Computed values

According to PET-OMAD-S (machine-learned potential), Co₂Si₂Zr (space group I4/mmm) (P = 5 GPa) has a shear modulus (Hill average) of 113.9 GPa, a Young's modulus (Hill average) of 288.5 GPa, an elastic constant C11 of 320.5 GPa, an elastic constant C12 of 148.4 GPa, an elastic constant C13 of 140.3 GPa and an elastic constant C33 of 354.8 GPa. According to PBE, zinc-blende BeS (space group F-43m) has a shear modulus (Hill average) of 66.29 GPa, a Young's modulus (Hill average) of 160.6 GPa, an elastic constant C11 of 156.9 GPa, an elastic constant C12 of 60.67 GPa and an elastic constant C44 of 82.16 GPa. At the PET-OMAD-S (machine-learned potential) level, Hg₃Se₄Zn (space group P-43m) shows a shear modulus (Hill average) of 17.07 GPa, a Young's modulus (Hill average) of 46.30 GPa, a highest zone-centre vibration of the computed cell of 193.1 cm⁻¹, an energy of mixing from ZnSe and HgSe in the F-43m structure of 9.475 meV/atom, a Poisson's ratio (Hill average) of 0.356 and a longitudinal speed of sound in a polycrystal of 3.183 km/s. According to LDA, CsNa3Cl4 (space group Pm-3m) has a shear modulus (Hill average) of 10.73 GPa, a Young's modulus (Hill average) of 28.00 GPa, a highest zone-centre vibration of the computed cell of 247.6 cm⁻¹, a Poisson's ratio (Hill average) of 0.304, a longitudinal speed of sound in a polycrystal of 3.836 km/s and a transverse speed of sound in a polycrystal of 2.034 km/s. According to PET-MAD-S 1.6 (machine-learned potential), TiRuAgGa (space group I-4m2) (on the lattice of TiRuAgAl) has a shear modulus (Hill average) of 42.50 GPa, a Young's modulus (Hill average) of 117.2 GPa, an elastic constant C11 of 202.0 GPa, an elastic constant C12 of 179.5 GPa, an elastic constant C13 of 119.8 GPa and an elastic constant C33 of 210.2 GPa. At the PET-OMAD-S (machine-learned potential) level, cubic gallium phosphide shows a shear modulus (Hill average) of 45.07 GPa, a Young's modulus (Hill average) of 113.5 GPa, an elastic constant C11 of 119.2 GPa, an elastic constant C12 of 58.20 GPa, an elastic constant C44 of 58.60 GPa and a Poisson's ratio (Hill average) of 0.259. Experimentally, GaP (F-43m) has a shear modulus of 55.3 GPa (isotropic average of measured elastic constants), a Young's modulus of 140 GPa, a C11 of 140.5 GPa (quoted from Yogurtcu et al. 1981), a C12 of 65.2 GPa (zinc blende), a C44 of 71.6 GPa (293 K) and a Poisson's ratio of 0.31 (single crystal). At the LDA level, L12 hafnium trialuminide shows a shear modulus (Hill average) of 72.38 GPa, a Young's modulus (Hill average) of 179.8 GPa, an elastic constant C11 of 196.9 GPa, an elastic constant C12 of 75.68 GPa, an elastic constant C44 of 81.49 GPa and a Poisson's ratio (Hill average) of 0.242. According to PET-OMAD-S (machine-learned potential), delta-AlHO₂ (space group Pmn2₁) has a shear modulus (Hill average) of 152.3 GPa, a Young's modulus (Hill average) of 353.0 GPa, a Poisson's ratio (Hill average) of 0.159, a longitudinal speed of sound in a polycrystal of 10.28 km/s, a transverse speed of sound in a polycrystal of 6.547 km/s and an elastic Debye temperature of 1120 K. Experimentally, AlHO2 (Pmn21) has a shear modulus of 145.2 GPa (single crystal, Brillouin scattering), a longitudinal speed of sound of 10.04 km/s (single crystal, 295 K, Brillouin scattering) and a transverse speed of sound of 6.41 km/s (single crystal, 295 K, Brillouin scattering).